Within PBEsol, AgInTe2 (silver indium telluride) (space group No. 4) is found to have a calculated band gap of 0.00 eV. Experimentally, AgInTe2 (I-42d) has a band gap of 1.0 eV (bulk).
Within evGW0@r2SCAN, K2In2IBr5 (space group No. 1) is found to have a calculated band gap of 2.37 eV.
Within LDA, V2MoO8 (space group No. 5) (remark: doubtful: a label or description may not fit the structure that was computed) is found to have a calculated band gap of 0.39 eV.
Ta5WMn4 (space group No. 123) (at a pressure of 12 GPa) was studied in rMS-RPBEl, where its calculated band gap equals 0.00 eV.
Within HSE06, SnPSe (space group No. 52) (-3% biaxial strain parallel to (001)) is found to have a calculated band gap of 2.18 eV.
Mn3Ir (space group No. 223) was studied in PBEsol+DMFT (remark: not the ground state), where its calculated band gap equals 0.00 eV. In experiments on Mn3Ir (L12 (AuCu3 type), Pm-3m), the band gap is 0 eV (metallic, no gap).
MgSiCl6 (space group No. 148) was studied in GW (G0W0@r2SCAN), where its calculated band gap equals 5.88 eV.
RuCu3Ti5 (space group No. 119) was studied in r²SCAN, where its calculated band gap equals 0.00 eV.
Within HSE12s, Ni6BBi2 (space group No. 225) is found to have a calculated band gap of 0.00 eV.
YGaI2Cl2 (space group P-1) (+2% biaxial strain in the (001) plane, other dimensions held) was studied in r²SCAN, where its calculated band gap equals 2.13 eV.
Within DD-r2SCANH+SOC, Mg6Zn3HgS2Te8 (space group No. 8) ((100)-plane biaxial strain: +2%, cell clamped out of plane) is found to have a calculated band gap of 1.75 eV.
Within r²SCAN, Zr3Nb2C4 (space group No. 12) is found to have a calculated band gap of 0.00 eV.
Within LDA, SrP6 (space group No. 70) (at a pressure of 1 GPa) is found to have a calculated band gap of 0.00 eV.
wurtz-stannite Ag2HgGeS4 (space group No. 31) was studied in r²SCAN, where its calculated band gap equals 0.62 eV.
Within HSE06, NbPt3 (space group Pmmn) (+1% biaxial strain in the (100) plane) is found to have a calculated band gap of 0.00 eV.
Ca2Mo2NO5 (space group P4/mmm) was studied in HSE06, where its calculated band gap equals 0.00 eV.
Within HSE06, Ga3Al5PAs7 (space group No. 6) (+1.6% uniaxial deformation along [001]) is found to have a calculated band gap of 1.87 eV.
Within optB88-vdW, Sr2SnO4 (strontium orthostannate) (space group No. 14) (uniaxially strained by +1.6% along [010], zero transverse strain) is found to have a calculated band gap of 2.45 eV. As measured, unstrained Sr2SnO4 (Cmce) has an optical gap of 4.6 eV (roughly, at an unstated temperature, by optical absorption).
Sc4Ni6SiGe (space group No. 164) was studied in HSE06, where its calculated band gap equals 0.00 eV.
delafossite YCuO2 (space group R-3m) was studied in PBEsol, where its calculated band gap equals 2.59 eV. In experiments on YCuO2 (phase not stated), the optical gap is 3.5 eV.
YScIn6 (space group No. 123) was studied in rSCAN, where its calculated band gap equals 0.00 eV.
Within MS-PBEl, NbNiGe (space group No. 129) is found to have a calculated band gap of 0.00 eV.
Within HSE06, K2ScTlI6 (space group R3) is found to have a calculated band gap of 3.30 eV.
Within GW (G0W0@HSE06), BiIn2FeO6 (space group R3) (remark: not the ground state) is found to have a calculated band gap of 3.38 eV.
orthorhombic Cu3AsS4 was studied in rMS-RPBEl, where its calculated band gap equals 0.15 eV. Measurements on Cu3AsS4 (Pmn21) find a band gap of 1.24 eV.
Within optB86b-vdW, ordered HfTe0.25Se0.75 (space group No. 5) (+1.6% biaxial strain parallel to (010)) is found to have a calculated band gap of 0.00 eV.
Within HSE06, InGa3PSb3 (space group No. 38) (-3% biaxial strain parallel to (100)) is found to have a calculated band gap of 0.50 eV.
Within HSE03, W2CoIrSi2 (space group No. 166) (lattice fixed to that of W2CoNiSi2) is found to have a calculated band gap of 0.00 eV.
Within rev-vdW-DF2, K2HfBr5I (space group No. 107) is found to have a calculated band gap of 2.57 eV.
Al3PAsSb (space group No. 156) was studied in SCAN, where its calculated band gap equals 0.74 eV.
Within HISS, Mg4S2I3Br (space group No. 8) is found to have a calculated band gap of 3.82 eV.
Within r²SCAN, Nb2MoWS10 (space group No. 115) is found to have a calculated band gap of 0.00 eV.